DFT results

Crystal & Symmetry & System & Functional & Remark & Result & experimental value \\
\hline
Cu$_3$BSe$_4$ & I$\bar{4}$2m & - & Meep, on r²SCAN & - & 193 nm extinction ratio as a wire-grid polarizer 33.1 dB; wire-grid polarizer transmittance at 193 nm 27 % & - \\
tetragonal K-In compound KIn$_4$ & No. 139 & - & r²SCAN+rVV10 & - & plasma frequency ω$_p$ along a 5.34 eV; Drude plasma frequency for E ∥ b 5.34 eV; ħω_p,c 2.69 eV; plasma frequency maximized over polarization directions 5.34 eV & - \\
BaSrFe4O8 & P-31m & - & PBEsol+DMFT at 600 K with no U on the anions, paramagnetic, at long wavelengths & - & DMFT refractive index n in the long-wavelength limit 1.89 & - \\
ZrTiN & Cmmm & - & r2SCAN & - & mass per unit volume 5.98 g/cm3; cohesive energy E$_c$ 6.44 eV atom⁻¹; density of states at the Fermi level 0.488 per eV per atom & - \\
tetragonal terbium scandium telluride TbScTe & No. 129 & - & PBEsol & - & shear modulus 38 GPa; Young's modulus (Y) 97 GPa & - \\
monoclinic bismuth indium sulfide BiIn$_3$S$_6$ & No. 11 & - & r²SCAN+rVV10 & - & theoretical band-gap energy 1.88 eV & - \\
tetragonal titanium niobium carbide Ti$_4$NbC$_4$ & No. 87 & - & anisotropic Eliashberg theory in r²SCAN & - & anisotropic Migdal–Eliashberg critical temperature T$_c$ calculated with r²SCAN 2.1 K & - \\
monoclinic Li-Mg-Ag compound Li$_3$Mg$_8$Ag & No. 12 & (44$\bar{1}$) slab & r2SCAN & - & electron work function 3.28 eV & - \\
orthorhombic strontium gallium telluride SrGa$_2$Te$_4$ & No. 66 & - & r²SCAN+rVV10 & - & r2SCAN Boltzmann-transport lattice thermal conductivity κ$_l$ along the best-conducting direction at 300 K 2.71 W/(m·K) & - \\
trigonal Cu-Zn-Al compound Cu$_6$ZnAl$_3$ & No. 156 & - & r2SCAN & - & V/N 14.1 Å³ per atom & - \\
monoclinic In$_2$C$_4$As$_2$N$_2$H$_{16}$Se$_7$ & No. 15 & - & r²SCAN+rVV10 & - & formation energy from the elements -0.29 eV atom⁻¹ & - \\
triclinic Pd-Cu-Al compound Pd$_4$Cu$_5$Al & No. 2 & - & r2SCAN & - & B$_0$ 171 GPa & - \\
monoclinic Ge$_2$O$_5$W & No. 14 & - & r2SCAN & - & mass per unit volume 5.05 g/cm3; formation energy with respect to competing phases 111 meV/atom; cohesive energy E$_c$ 5.48 eV atom⁻¹ & - \\
orthorhombic potassium calcium vanadium fluoride KCaV$_2$F$_9$ & No. 20 & - & r²SCAN+U & - & mass per unit volume 3.25 g/cm3; formation energy with respect to competing phases 10 meV/atom & - \\
tetragonal zinc beryllium sulfide Zn$_4$BeS$_5$ & No. 119 & - & the Bethe-Salpeter equation for an X-ray absorption spectrum (on r²SCAN's bands) & - & X-ray absorption cross section at the first maximum of the beryllium K edge from the Bethe–Salpeter equation 10.4 Mb & - \\
hexagonal hafnium tantalum aluminum carbide HfTaAlC & No. 186 & spin-orbit: if heavy & the Boltzmann equation for a metal (r²SCAN, scaled by Ziman's formula, with PBEsol's spin-orbit correction) & - & Ziman resistivity ρ$_e$-ph at T = 77 K (r²SCAN plus SOC correction, if any) 2.27 micro-ohm cm & - \\
Gd2Ti2O5S2 & I4/mmm & - & r2SCAN & - & magnetization M 0.00 Bohr magnetons per atom & - \\
rhombohedral AlCdSbTe & No. 160 & - & first-order quasi-harmonic phonons in HSE06 (with r²SCAN's k-mesh correction) & - & HSE06 volume at 300 K including vibrational effects 32.16 Å³ per atom; fraction of the positive contribution to thermal expansion canceled by modes with negative Grüneisen parameters at 300 K (HSE06) 32 % & - \\
Ag3TaTe4 & P-43m & (210) surface & r²SCAN+rVV10 & - & surface formation energy 0.52 J m⁻² & - \\
monoclinic Sr-Ag-In compound Sr$_2$AgIn$_3$ & No. 8 & - & r2SCAN & - & mass per unit volume 6.06 g/cm3; formation energy with respect to competing phases 9 meV/atom; cohesive energy E$_c$ 2.81 eV atom⁻¹; density of states at the Fermi level 0.50 per eV per atom & - \\
hexagonal Y-Pd-Al compound YPd$_2$Al$_3$ & No. 191 & (10$\bar{1}$0) slab & r2SCAN & - & surface formation energy 1.49 J m⁻² & - \\
monoclinic calcium zirconium oxide Ca$_2$Zr$_3$O$_8$ & No. 12 & - & Boltzmann equation in r²SCAN & - & ratio of coherence conductivity κ$_c$ to total lattice thermal conductivity κ$_L$ at 300 K (BTE with the r2SCAN functional) 5.98 %; ratio of maximum to minimum directional lattice thermal conductivity at 300 K from the Boltzmann transport equation with the r2SCAN functional 1.58; lowest directional κ$_L$ at 300 K (r2SCAN) 4.65 W/(m·K); r2SCAN BTE mode-averaged phonon linewidth normalized by frequency at 300 K 2.06 %; BTE-calculated mean phonon thermal conductivity κ$_{ph}$ at 300 K using the r²SCAN functional 6.25 W/(m·K) & - \\
monoclinic lutetium titanium tantalum oxide LuTiTaO$_6$ & No. 14 & - & HSE06 & - & lattice contribution to the thermal conductivity at 300 K, maximum over all directions (Boltzmann transport, HSE06) 3.99 W/(m·K) & - \\
delafossite copper scandium oxide & No. 166 & - & PBEsol & - & V/N 12.5 Å³ per atom & volume 12.75 Å³/atom (diffraction) \\
triclinic Mn$_7$O$_{24}$P$_6$ & No. 2 & - & Boltzmann equation in r²SCAN+U & - & wave-like tunneling fraction of the lattice thermal conductivity at 300 K from the Boltzmann transport equation with r2SCAN+U 49.00 %; r2SCAN+U average phonon linewidth-to-frequency ratio at 300 K 5.0 % & - \\
Rb2SnAs2 & Ibam & temperature: 300, mass of: Rb, mass: 132.9 & Boltzmann equation in r²SCAN+rVV10, with Rb's mass set to 132.9 & - & average lattice thermal conductivity at 300 K (BTE, r2SCAN) with the atomic mass of one element changed 0.79 W/(m·K); largest eigenvalue of κ$_{lat}$ (r2SCAN, phonon BTE, T = 300 K, one element's mass altered) 1.34 W/(m·K); minimum over directions of the lattice thermal conductivity κ$_l$ at 300 K from r2SCAN Boltzmann transport with mass substitution on one element 0.46 W/(m·K); r2SCAN-BTE phonon thermal conductivity anisotropy factor (highest/lowest direction) at 300 K after changing the atomic mass of one element 2.95; isotopically pure average lattice thermal conductivity at 300 K (r2SCAN, BTE, one element's mass changed) 0.80 W/(m·K); mean relative phonon linewidth at 300 K (BTE, r2SCAN, one element's mass changed) 4.04 % & - \\
SnWO4 & Pnna & - & evGW0 & - & theoretical band-gap energy 2.80 eV & band gap 1.7 eV (α (orthorhombic), indirect, approximate) \\
tetragonal Zr-Cu-Al compound Zr$_4$CuAl & No. 97 & - & r2SCAN & - & B$_0$ 109 GPa & - \\
Y2Ni2Sn & Immm & - & r2SCAN & - & magnetization M 0.00 Bohr magnetons per atom & - \\
monoclinic Li$_2$MnNiO$_8$Ti$_2$ & No. 12 & - & r²SCAN+U & - & mass per unit volume 4.07 g/cm3; formation energy with respect to competing phases 30 meV/atom & - \\
rhombohedral hafnium titanium nitride Hf$_2$TiN$_2$ & No. 160 & - & r2SCAN & - & formation energy from the elements -1.60 eV atom⁻¹ & - \\
triclinic zirconium molybdenum oxide Zr$_2$MoO$_6$ & No. 2 & - & Boltzmann equation in r²SCAN+U & without scattering by spins & ratio of maximum to minimum directional lattice thermal conductivity at 300 K from the Boltzmann transport equation with r2SCAN+U 1.76; minimum over directions of the lattice thermal conductivity κ$_l$ at 300 K from Boltzmann transport using r2SCAN with a Hubbard U correction 13.13 W/(m·K); average κ$_{lat}$ (r2SCAN+U, 300 K) 17.7 W/(m·K) & - \\